First-principles data

Within optB88-vdW, a tin-on-aluminum substitution (Sn_{Al}) in rhombohedral GaAlO3 in R32 (substituted fraction x = 1/8) is found to have a calculated widest gap near the Fermi level of 2.849 eV and a calculated gap between filled and empty levels of 0.000 eV. Experimentally, GaAlO3 (alloy, R-3c) has a band gap of 6.45 eV (film, XPS energy-loss onset).

Within GGA-PBE, the neutral tungsten vacancy (V_{W}) (3-fold site) in trigonal Ti3W3Al2C4 in P-3m1 (simulation box of 48 atoms) is found to have a density of states within about 0.4 eV of the Fermi level of 0.350 states/eV per atom.

The (001) surface of HfTiSi4 in P2/c (12.2 Å film) was studied in SevenNet-0 (machine-learned potential), where its surface energy equals 1.3 J/m².

The (001) surface of wilkmanite (Ni3Se4) in C2/m (5.3 Å film) was studied in GGA-PBEsol, where its density of states within about 0.2 eV of the Fermi level equals 0.820 states/eV per atom.